GaAl6Sb4As3 (space group R3m) | SevenNet-0 (machine-learned potential) (remark: without LO-TO splitting) | highest phonon wavenumber at q = 0 (without LO–TO splitting) 321 cm^-1
AuCu₄ (space group I4/m, #87) | HSE | lowest zone-center optical phonon frequency (negative if imaginary) 111.8 cm^-1
CaYNO (space group P4/mmm, #123) | GGA-PBEsol | enthalpy of formation -2.43 eV per atom
Sr₂Li₂CoO₂S₂ (space group I4/mmm, #139) | r²SCAN (remark: doubtful: the cell isn't fully relaxed) | enthalpy of formation -1.97 eV per atom
Mg3CdO4 (space group Pmm2) | HSE06+BSE | real part of the complex refractive index at 589 nm with excitonic effects 1.944
HfIr (space group P4/mmm) | r²SCAN (remark: without LO-TO splitting) | highest phonon wavenumber at q = 0 (without LO–TO splitting) 137 cm^-1
Mo₂WRuCN (space group C2, #5) | r²SCAN | lattice parameter a 5.913 angstrom | lattice parameter b 8.221 angstrom | c-axis length 4.179 angstrom | density 11.61 g/cm3 | mean distance to the closest neighbouring atom 2.096 angstrom | average bond length from Mo to its 3 closest atoms 2.100 angstrom
Ti2V2GeSi (space group P4mm) | GGA-PBEsol | intraband plasma frequency ω_p (isotropic average) 3.666 eV | basal-plane Drude plasma energy ħω_p 4.023 eV | Drude plasma frequency for light polarized along c 2.820 eV | directionally averaged resistivity–mean free path product 14.35 10⁻¹⁶ Ω m² | basal-plane ρλ 12.50 10⁻¹⁶ Ω m² | ρ × λ parallel to the c axis 20.39 10⁻¹⁶ Ω m²
AgHg₂GaS₄ (space group I4̄2m, #121), -1% (001) biaxial strain | r2SCAN+SOC | cell volume per atom 23.5 Å³/atom
AgTaW₂Mo₄ (space group P4/mmm, #123) | HSE | electronic density of states near the Fermi level (within about 0.2 eV) 0.497 states/eV per atom
hexagonal CsVCl₃ (space group P6₃/mmc, #194) | PBEsol+SOC (remark: not the ground state) | largest local spin magnetic moment μ_spin 2.600 μB | highest atom-resolved orbital moment m_L in absolute value 0.034 μB [measured: ordered moment = 1.97 μB (for V, neutron diffraction)]
beta-Sn (space group I4₁/amd, #141), -1% (110) biaxial strain | GFN1-xTB (tight binding) (remark: without LO-TO splitting) | highest phonon wavenumber at q = 0 (without LO–TO splitting) 210 cm^-1 [measured: unstrained Sn (β-Sn, I41/amd): highest zone-centre phonon = 132.5 cm⁻¹ (Γ5 mode, neutron scattering)]
TlTeS (space group Cmcm, #63), at 4.5 gigapascals | HSE (remark: doubtful: it relaxed to a cell whose proportions differ from the given one's by over 8%; without LO-TO splitting) | highest phonon wavenumber at q = 0 (without LO–TO splitting) 260 cm^-1
CoAuNi (space group I4mm, #107) | GGA-PBEsol | cell volume per atom 12.7 Å³/atom
ordered Zn₀.₂₅Hg₀.₇₅S (space group Amm2, #38) | PET-OMAD-S (machine-learned potential) | ω_max(Γ) of the simulation cell 309.2 cm^-1 | formation energy referenced to the P42/mnm phases of ZnS and HgS 19.81 meV per atom
hexagonal ZnS | r²SCAN | cell volume per atom 19.6 Å³/atom [measured: volume = 19.81 Å³/atom (diffraction)]